Simulation summary

ordered Sn0.25Si0.75O2 (Immm), +3% biaxial strain in the (010) plane, other dimensions held
functional: HSE06
calculated smallest direct gap: 4.641 eV

ordered RuGe0.5Si0.5 (P2_1), -1.5% uniaxial strain along [010]
functional: HSE06@PBE
remark: doubtful: the step to a band edge, which was taken from another method's bands, may not hold here
calculated band gap: 0.2 eV
observed: unstrained RuGe0.5Si0.5 (alloy, P213): band gap 0.2 eV (electrical transport)